DFT results

[SevenNet-l3i5 (machine-learned potential)] MnCoGe in P63/mmc: ΔE_f = -0.23 eV/atom
[HSE06] InGa3As2P2 in Pmm2 (remark: doubtful: it includes the strain energy of another functional's geometry): ΔE_f = -0.43 eV/atom
[r2SCAN+rVV10] Zr4Ir4Si3Ge in Pm, monoclinic: ΔE_f = -1.15 eV/atom
[GGA-PBEsol] CsReCl6 in R-3m: ΔE_f = -1.07 eV/atom
[MACE-MPA-0 (machine-learned potential)] MnFeNi4Ga2 in P4/mmm: ΔE_f = -0.27 eV/atom
[SevenNet-l3i5 (machine-learned potential)] TaTiCo4Al2 in P4/mmm, tetragonal: ΔE_f = -0.58 eV/atom
[GGA-PBEsol] PtSeO4 in Cmcm, orthorhombic: ΔE_f = -0.60 eV/atom
[MACE-MPA-0 (machine-learned potential)] Ta4VTi5 in P4/mmm, tetragonal: ΔE_f = 0.10 eV/atom
[r2SCAN+rVV10] Sb4SeS2 in R-3m, rhombohedral: ΔE_f = -0.18 eV/atom
[GGA-PBEsol] SrCaGe4O10 in P1: ΔE_f = -2.19 eV/atom
[PET-OMat-S (machine-learned potential)] Ta2W3Ti2 in R-3m, rhombohedral: ΔE_f = 0.01 eV/atom
[GGA-PBEsol] Pt2S2SeTe in P21/m: ΔE_f = -0.38 eV/atom
[PET-OMat-S (machine-learned potential)] AgNaIn2S4 in I-42m, tetragonal: ΔE_f = -0.65 eV/atom
[RPA@r2SCAN] GaS in Pnnm, orthorhombic, started as Pnnm (remark: doubtful: it includes the strain energy of another functional's geometry): ΔE_f = -0.80 eV/atom; vs observed: GaS (P63/mmc): formation enthalpy -1.09 eV/atom (298 K, thermochemical tables)
[LDA] YTlSeTe in P-6m2, hexagonal: ΔE_f = -1.18 eV/atom
[r²SCAN] Rb2NbI6 in Fm-3m, cubic: ΔE_f = -1.24 eV/atom
[WC] LaZnSi in P-6m2, hexagonal: ΔE_f = -0.66 eV/atom
[HSE06] Co2Ag2CuRu in C2/m (remark: doubtful: it includes the strain energy of another functional's geometry): ΔE_f = 0.28 eV/atom
[MACE-MPA-0 (machine-learned potential)] HfNb5MoN7 in I4mm, tetragonal: ΔE_f = -1.00 eV/atom
[GGA-PBEsol] Sc2CuC2 in C2/m, monoclinic: ΔE_f = -0.17 eV/atom
[r2SCAN+rVV10] HgSnSeTe in P3m1: ΔE_f = -0.15 eV/atom
[GGA-PBEsol] PtPdSb4 in P4/mmm, tetragonal: ΔE_f = -0.29 eV/atom
[HSE06] Sc5Rh4Cu in P4/mmm (remark: doubtful: it includes the strain energy of another functional's geometry): ΔE_f = -1.07 eV/atom
[MACE-MPA-0 (machine-learned potential)] Hf3ZrSi2Te2 in P3m1, trigonal: ΔE_f = -0.78 eV/atom
[r²SCAN] SrCaV2O7 in C2, monoclinic: ΔE_f = -3.01 eV/atom
[r²SCAN] cubic SrNbO3: ΔE_f = -3.09 eV/atom
[r²SCAN] In2GeS5 in P1, triclinic: ΔE_f = -0.53 eV/atom
[PET-OMat-S (machine-learned potential)] OsSnPb in Ima2, orthorhombic: ΔE_f = 0.38 eV/atom
[MACE-MPA-0 (machine-learned potential)] Pt12AlSi3 in P4/mmm, tetragonal: ΔE_f = -0.43 eV/atom
[GGA-PBEsol] GaCu2Ag in P4/mmm: ΔE_f = -0.02 eV/atom
[rev-vdW-DF2] ZnCN2 in R-3m: ΔE_f = -0.05 eV/atom
[r²SCAN] Ge3SnSe2Te2 in P4/mmm, tetragonal: ΔE_f = -0.06 eV/atom